Calculations on the (0001) surface of alpha-quartz SiO2 in P3121 (7.3 Å film) with DFT-PBEsol yield a calculated smallest direct gap of 3.526 eV. As measured, bulk SiO2 (P42/mnm) has an optical gap of 8.75 eV (single crystal, 290 K, optical absorption threshold).